Calculated properties

## Ca2InGaP2 (P4mm), at 3 GPa
PBEsol results
volume per atom: 22.3 Å³ per atom

## trigonal Hf2SSe2Te (P3m1, #156)
LDA results
volume per atom: 23.7 Å³ per atom

## La2GaSi2Ge (P-6m2)
MS1 results
volume per atom: 22.4 Å³ per atom

## ScGaN2 (R-3m), +1% uniaxial strain along [0001]
r²SCAN+rVV10 results
volume per atom: 10.4 Å³ per atom

## Ba3La (Cmmm)
r²SCAN+SOC results
volume per atom: 55.4 Å³ per atom

## tetragonal TiIrRhSn (I-4m2, #119)
SevenNet-0 (machine-learned potential) results
volume per atom: 16.0 Å³ per atom

## corundum-type indium(III) oxide, +0.75% biaxial strain in the (11-20) plane
r2SCAN results
volume per atom: 12.9 Å³ per atom
experiment: unstrained In2O3 (R-3c): volume 12.61 Å³/atom (diffraction)

## hexagonal germania, +1.5% biaxial strain in the (0001) plane
r2SCAN results
volume per atom: 13.9 Å³ per atom
experiment: unstrained GeO2 (P3121): volume 13.54 Å³/atom (298 K, diffraction)

## monoclinic IrRhPt10 (C2/m, #12), +4.5% biaxial strain in the (001) plane
PET-MAD-S 1.6 (machine-learned potential) results
volume per atom: 15.5 Å³ per atom

## orthorhombic Cs2TiSe3 (Cmcm, #63), -1% biaxial strain in the (010) plane
PET-MAD-S 1.6 (machine-learned potential) results
volume per atom: 34.8 Å³ per atom

## rhombohedral Cu4SnAs10 (R3m, #160)
PET-OMat-S (machine-learned potential) results
volume per atom: 23.2 Å³ per atom

## cubic Pd2AgAs (Fm-3m, #225)
MACE-MPA-0 (machine-learned potential) results
volume per atom: 16.3 Å³ per atom